## Ta4Ru (I4/m), (100) slab, 10.8 Å film
mBEEF results
density of states within about 0.2 eV of the Fermi energy: 0.697 states/eV per atom

## HfZrTiNi (I4/mmm)
optB88-vdW results
remark: doubtful: it includes the strain energy of another functional's geometry
ΔE_mix vs. P4/mmm Hf2TiNi and P4/mmm Zr2TiNi: 1.411 meV/atom

## LaYCd6 (P4/mmm)
r2SCAN results
a-axis lattice constant: 5.105 angstrom
lattice parameter c: 7.320 angstrom
mass density: 7.855 g/cc
mean NN distance: 3.118 angstrom
mean nearest-neighbour (NN) distance of cadmium for a coordination number of 8: 3.141 angstrom

## HfTa2NbC4 (R3m), (11-20) slab, 4.8 Å film
HSE06 results
computed band-gap energy: 0.00 eV

## KInCl3 (R-3), point defect Pb_In (site 2 of 2), 25% Pb
LDA results
remark: doubtful: the moment doesn't fit the electron count, so bands are partly filled on this k-mesh
net spin magnetic moment per cell: 0.659 μ_B
largest single-site spin moment (m_max): 0.150 μ_B

## Pt2Zn4AlSi (P-6m2), (11-20) surface, 6.3 Å film
r2SCAN results
density of states within about 0.2 eV of the Fermi energy: 0.344 states/eV per atom

## ZrRh3B (Pm-3m), point defect Au_Rh, 1 in 24
PBEsol results
computed HOMO-LUMO energy gap ΔE_HL: 0.000 eV

## Ru2GaP (P4/mmm), neutral Ga vacancy, 32-atom cell
r2SCAN results
average outward displacement of the defect's nearest neighbors: -0.027 angstrom
max. displacement of host atoms: 0.140 angstrom

## MgV4AlC2 (P-6m2)
r2SCAN results
a-axis lattice constant: 2.917 angstrom
lattice parameter c: 13.57 angstrom

## breathing pyrochlore CuInCr4S8
B3PW91 results
computed widest DOS gap near the Fermi level E_F: 1.424 eV
computed HOMO-LUMO energy gap ΔE_HL: 1.424 eV
largest single-site spin moment (m_max): 3.033 μ_B
experimental value: ordered moment = 2.54 μB (A-site ordered spinel (breathing pyrochlore), for Cr, 2 K, powder neutron diffraction)

## MoFe2Pt3 (P4/mmm), (110) surface, 3.8 Å film
PBEsol results
magnetic moment: 1.22 μB per atom

## Ir2Si (Fm-3m), (311) slab, 11.8 Å film
PBEsol results
density of states within about 0.2 eV of the Fermi energy: 0.868 states/eV per atom

## K2NbCl6 (P-3m1), (0001) surface, 11.3 Å film
PBEsol results
surface formation energy: 0.04 J m-2

## AuCoF6 (P-1), two-dimensional crystal, 2 layers
HSE06 results
magnetic moment: 0.50 μB per atom

## MgY6Ru5 (C2/m), point defect Fe_Ru (site 3 of 3), 1 in 10
r2SCAN results
a-axis lattice constant: 8.478 angstrom
lattice parameter b: 14.59 angstrom
lattice parameter c: 4.885 angstrom
⟨d⟩ from the doped site to its 8 NNs: 2.997 angstrom
change in average atomic volume: 0.843 %

## V3B3C (Cmcm), (001) surface, 4.4 Å film
PBEsol results
surface formation energy: 3.89 J m-2

## Y3Sn7 (Cmmm), neutral Sn vacancy (site 2 of 4), 30-atom cell, Y-rich
PET-OMAD-S (machine-learned potential) results
defect formation enthalpy ΔH_f: 0.72 eV

## Bi3Sb3Se2Te7 (Cm), point defect P_Se (next to 1 Bi and 2 Sb), 1 in 6
rVV10 results
energy of substitution: 1.15 eV

## ordered Mg1.5Zn0.5ScAu (P-4m2), point defect Ga_Zn, 1 in 4
HSE06 results
density of states within about 0.4 eV of the Fermi energy: 0.381 states/eV per atom

## Ca6AuAg (I4/mmm), neutral point defect Ar_i, 32-atom cell, from the pure elements
rMS-RPBEl results
remark: doubtful: it includes the strain energy of another functional's geometry
defect formation enthalpy ΔH_f: 3.08 eV

## RuWO5 (Pmma)
PBEsol+DMFT results
largest long-lived d-shell local moment in the paramagnetic state: 0.135 μ_B
largest instantaneous d-shell moment m_inst: 1.501 μ_B

## NiAu5, thin film exposing the (100) face, about 13 Å thick ({100} on the underlying tetragonal axes), with Ag for the outermost Au
HSE06 results
density of states within about 0.2 eV of the Fermi energy: 0.338 states/eV per atom

## Ti6GaSn2 (P31m), neutral point defect Ga_Sn, 27-atom cell
LDA results
density of states within about 0.4 eV of the Fermi energy: 1.045 states/eV per atom

## ZrVS4 (Pc), (010) surface, 18.1 Å film
r2SCAN results
conduction band minimum below the vacuum level: 5.41 eV